Li2MgGa [F-43m]; r²SCAN; magnetization M 0.0 μ_B/atom
tantalum beryllium boride (TaBeB) [C2/m]; r²SCAN; magnetization M 0.0 μ_B/atom
aluminum hafnium nitride (AlHf₄N₃) [P6₃/mmc], (101̄0)-oriented surface; r²SCAN; surface energy σ 1.9 J/m^2
lithium silver niobium oxide (Li₃AgNb₄O₁₂) [Im3̄]; HSE06; V/N 11 A^3/atom
ordered Be₂Al₂CSe₁.₅S₁.₅ [Pmm2]; r²SCAN; bulk modulus B_0 102 GPa
indium tin bromide (InSn₂Br₅) [I4/mcm], (100)-oriented surface; r2SCAN+rVV10; surface energy σ 0.2 J/m^2
TiSe7 [P21/m]; r2SCAN+D4; light transmittance τ_v of a layer of thickness 10 nm under daylight illumination 23 %; spectral bandwidth of optical hyperbolicity 0.00 eV; CIELAB chroma 2; L* value 75; a* (CIE 1976 L*a*b*) -2; colour coordinate b* 0.0
BaPtO3 [P63cm]; HSE06; magnetization M 0.0 μ_B/atom
O7 P1 Sm3 [C2/m]; HSE06 (remark: 4f levels left out); calculated band gap 5.8 eV
calcium yttrium nitride (Ca₄YN₃) [R3̄m]; r2SCAN, for the best-conducting or the mean polarisation; interband onset energy (interband ε₂ = 1, best-conducting or average polarisation) 1.98 eV; lowest plasmon energy for the most conductive or the average polarisation 1.29 eV
Sc4Sb4SeS11 [P1]; r2SCANh; magnetization M 0.0 μ_B/atom
zinc-blende MgSe [F-43m]; HSE06; calculated band gap 3.6 eV; vs experimental value: band gap = 4.0 eV (zincblende)
B6 Na1 Si1 [Cmcm]; r2SCAN+rVV10 with the gap of HSE06, with independent particles; largest principal refractive index in the long-wavelength limit 2.74; Wemple–DiDomenico oscillator energy 6.6 eV
molybdic anhydride [P31m]; G0W0 with the Bethe-Salpeter equation (from r2SCAN) (remark: estimated for the indirect exciton, with the direct one at 3.52 eV); calculated G0W0+BSE optical gap 3.14 eV; vs experimental value: MoO3 (Pnma): optical gap = 3.05 eV
calcium cadmium oxide (Ca₃CdO₄) [Pm3̄m]; r²SCAN; total (electronic + ionic) dielectric constant 15
Ta2OsIrSi2 [Pmc21]; r²SCAN; shear modulus μ 127 GPa; Young's modulus 330 GPa
rhombohedral germanium(II) selenide [R3m]; r2SCAN+rVV10; V/N 23 A^3/atom; vs experimental value: GeSe (Pnma): volume = 22.57 Å³/atom (diffraction)
O12 Si3 W2 [R3̄c]; r²SCAN; density 4.38 g/cm^3; E_compound − E_competing phases 59 meV atom⁻¹; cohesive energy E_c 6.40 eV/atom
HgBe4Te4S [R3m]; r²SCAN; enthalpy of formation -0.4 eV/atom
rhodium iridium oxide (RhIr₃O₈) [Cmmm]; r²SCAN; bulk modulus B_0 289 GPa
CdZnS2 [R3m], (11-20) surface; r2SCAN+rVV10; E_vac − E_VBM 6.2 eV
(0001) As1 S1 Sc1 surface [P3m1]; r²SCAN; surface energy σ 0.1 J/m^2
gallium zirconium oxide (Ga₄Zr₃O₁₂) [P4/nbm]; r²SCAN; magnetization M 0.0 μ_B/atom
Cs2Zn3SnTe6 [C2/c], (001) surface; r2SCAN+rVV10; E_vac − E_VBM 4.2 eV